DFT results

1. N2 Ta1 V1 in Imm2: r2SCAN enthalpy of formation -1.31 eV atom⁻¹
2. ordered Ge0.5Si0.5C in P-6m2: rVV10 enthalpy of formation 0.52 eV atom⁻¹
3. ordered Ge0.8Sn0.2 in I-4m2: r2SCAN enthalpy of formation 0.04 eV atom⁻¹
4. ordered PbS0.25Se0.25Te0.5 in Pm: rSCAN (remark: doubtful: it includes the strain energy of another functional's geometry) enthalpy of formation -0.54 eV atom⁻¹
5. O3 Si1 Sn1 in R-3: MACE-MPA-0 (machine-learned potential) enthalpy of formation -2.31 eV atom⁻¹
6. KSb2 in C2/m: MACE-MPA-0 (machine-learned potential) enthalpy of formation -0.27 eV atom⁻¹
7. Ca3Zr2O7 in I4/mmm: PBE enthalpy of formation -3.10 eV atom⁻¹
8. Mg1 Mn1 O2 in P3m1: PBE (remark: not the ground state) enthalpy of formation -1.97 eV atom⁻¹
9. B4 Ge1 in R-3m: MACE-MPA-0 (machine-learned potential) enthalpy of formation 0.29 eV atom⁻¹
10. PbPtBr6 in R-3m: PBE enthalpy of formation -0.62 eV atom⁻¹
11. Si8 Ta1 Ti6 Zr1 in Pmm2: TPSS (remark: doubtful: it includes the strain energy of another functional's geometry) enthalpy of formation -0.54 eV atom⁻¹
12. Sr2MgB2O6 in C2/m: PBEsol enthalpy of formation -2.88 eV atom⁻¹
13. S2 Zr1 in Pa-3: PET-OMAD-S (machine-learned potential) enthalpy of formation -1.35 eV atom⁻¹; vs experiment: S2 Zr1 (hexagonal, P-3m1): formation enthalpy = -577.4 kJ/mol (298 K)
14. Co2 Fe1 Sn3 in Cmmm: MACE-MPA-0 (machine-learned potential) enthalpy of formation -0.07 eV atom⁻¹
15. Mo5 N6 Ta1 in C2/m: r2SCAN (remark: doubtful: it includes the strain energy of another functional's geometry) enthalpy of formation -0.61 eV atom⁻¹
16. c-BP: rVV10 enthalpy of formation -0.43 eV atom⁻¹; vs experiment: formation enthalpy = -115 kJ/mol (give or take 0.024, from β-rhombohedral boron and white phosphorus, at 298 K, by fluorine combustion calorimetry)
17. ordered CdSe0.5Te0.5 in P-4m2: PBEsol+D3 (remark: doubtful: it includes the strain energy of another functional's geometry) enthalpy of formation -0.41 eV atom⁻¹
18. Hf3TiS8 in Cmmm: LDA enthalpy of formation -1.41 eV atom⁻¹
19. C2 Si1 Ta1 in R3m: PBEsol enthalpy of formation 0.09 eV atom⁻¹
20. C1 Ge1 Sn2 in Pm: LDA enthalpy of formation 0.56 eV atom⁻¹
21. Al1 La1 O6 Sc2 in P4/mmm: PBEsol enthalpy of formation -2.59 eV atom⁻¹
22. ordered Ta0.2Nb0.8P in Amm2: PET-OMat-S (machine-learned potential) enthalpy of formation -0.98 eV atom⁻¹
23. ordered RuGe0.125Si0.875 in Cm: PBEsol enthalpy of formation -0.56 eV atom⁻¹
24. Ge5 Sn7 in Pmm2: PBEsol enthalpy of formation 0.04 eV atom⁻¹